DFT results

When TBCCO-2201 (Tl₂Ba₂CuO₆) (Cmce, orthorhombic) (under biaxial strain of -1.6% in the (001) plane) is calculated with DFT-PBE (remark: doubtful), the half-trace of the in-plane stress tensor (compression negative) is -2.218 GPa. When strontium aluminum niobate (Sr₂AlNbO₆) (P4/mmm, tetragonal) is calculated with MACE-MPA-0 (machine-learned potential) (remark: without LO-TO splitting), the highest-frequency Γ mode without LO–TO splitting is 695 cm⁻¹. When SnSi₃C₂Ge₂ (Pmm2, orthorhombic) (ε_[010] = +1.5%, uniaxial) is calculated with PET-OMAD-S (machine-learned potential) (remark: doubtful: it relaxed to a cell whose proportions differ from the given one's by over 8%), the average volume per atom is 16.5 A^3/atom. When ScIn2YN4 (C2/m) is calculated with revTPSS, the CBM effective mass is 0.19 m₀. We ran AM05 on In₃GaP₄ (P-43m, cubic) and found that its Voigt-Reuss-Hill Poisson ratio ν_VRH is 0.274, its H_V (empirical estimate) is 5.429 GPa, its longitudinal sound velocity v_l (polycrystalline) is 5.026 km s⁻¹, its transverse sound velocity v_t of the polycrystalline aggregate is 2.805 km s⁻¹ and its Debye temperature from elastic constants is 320.4 K. We ran PET-OMAD-S (machine-learned potential) on AuScO₂ (R-3m, rhombohedral) and found that its softest optical mode frequency at q = 0 (negative if unstable) is 103.7 cm⁻¹. When CdHgZn₂Te₄ (I-4, tetragonal) is calculated with Stillinger-Weber (force field), the average volume per atom is 31.0 A^3/atom. We ran DFT-PBEsol on LaAuSb₂ (P4/nmm, tetragonal) and found that its density ρ is 9.511 g/cc, its mean nearest-neighbour distance is 3.010 Å, its unit-cell parameter a is 4.420 Å, its c lattice constant is 10.36 Å and its mean Au-site bond distance (CN = 8) is 2.983 Å. Experiment gives it a = 4.436, c = 10.432 Å (diffraction).